| formula | case | method | computed band gap Eg [eV] | experimental value |
|---|---|---|---|---|
| chalcopyrite SnCdP₂ | +3.6% shear strain between [110] and [001] | DFT-PBEsol | 0.27 | unstrained SnCdP2 (I-42d): band gap 1.17 eV |